First-principles data

[WC] TiFe₂Sn (#225), on the lattice of TiRu2Sn (remark: doubtful): calculated E_gap = 0.00 eV
[LDA] InAlPBi (#115): calculated E_gap = 0.00 eV
[DD-RSH-CAM] KTlIn2Cl4 (P2/m), on the lattice of RbTlIn2Cl4: calculated E_gap = 3.66 eV
[HSE06] GaB2NAs2 (P3m1): calculated E_gap = 0.86 eV
[MS-B86bl] Ti₃Ge (#223): calculated E_gap = 0.00 eV
[HSE06] ScNbW₄ (#216): calculated E_gap = 0.00 eV
[r2SCAN] PtS (#84), -4.5% uniaxial strain along [110]: calculated E_gap = 0.32 eV; vs experiment: unstrained PtS (P42/mmc): optical gap = 0.8 eV (298 K)
[DSH] MgTe (R-3m), +2% uniaxial strain along [11-20], other dimensions held: calculated E_gap = 3.36 eV; vs experiment: unstrained MgTe (F-43m): band gap = 3.5 eV (quoted in the Experimental column of Table 1)
[HSE06] CdIn₂GeSbAs₃ (#8), -1.5% uniaxial strain along [010]: calculated E_gap = 0.30 eV
[PBEsol] Au3VSe4 (P-43m): calculated E_gap = 0.50 eV
[HSE06] Mg3ZnO4 (Pm): calculated E_gap = 4.30 eV
[PBEsol] Ti₂ZnN MAX phase, +2% biaxial strain in the (0001) plane, other dimensions held: calculated E_gap = 0.00 eV